- TaMnFeSn in F$\bar{4}$3m, cubic: r2SCAN lowest optical phonon at the zone centre (negative if imaginary) 166.8 cm⁻¹
- RbLiGeF$_{6}$ in P312, trigonal: PBEsol mean electron mass 0.70 electron masses
- Sc$_{6}$SbAs$_{3}$Se$_{2}$ in C2, monoclinic: vdW-DF2 computed band gap 0.0 eV
- GaSn in P$\bar{6}$m2, hexagonal: PBEsol volume 23 Å³ per atom
- YRh$_{2}$PtB in P4/mmm, tetragonal, lattice fixed to that of LaRh$_{2}$PtB: PBEsol (remark: doubtful) resistivity at 300 K 17 μΩ cm
- zinc-blende GaP in F-43m: PBEsol volume 20 Å³ per atom [observed: volume = 20.24 Å³/atom (diffraction)]
- ordered W$_{0.5}$Mo$_{0.5}$Al in Pmmm, orthorhombic: HSEsol density of states within about 0.2 eV of the Fermi level 0.426 states/eV per atom
- ordered Al$_{0.6}$Ga$_{0.4}$P$_{0.2}$As$_{0.8}$ in Imm2, orthorhombic, under an applied pressure of 1 GPa: PBEsol+D3 computed smallest direct gap 1.379 eV
- B4 MgSe, ε_[1$\bar{1}$00] = +1.5%, uniaxial: PBEsol (remark: without LO-TO splitting) top optical phonon 285 cm⁻¹
- WRuIrRh in Pmmm, orthorhombic: RPA@r²SCAN energy of formation -0.2 eV per atom
- VZn$_{3}$Ga$_{3}$ in R$\bar{3}$m, rhombohedral: HSE06 computed band gap 0.0 eV
- MgGa$_{2}$SnAs$_{4}$ in I$\bar{4}$2m, tetragonal: PET-MAD-S 1.6 (machine-learned potential) elastic constant C44 39.03 GPa, Poisson's ratio (Hill average) 0.276, longitudinal speed of sound in a polycrystal 4.485 km/s, transverse speed of sound in a polycrystal 2.494 km/s, elastic Debye temperature 281.8 K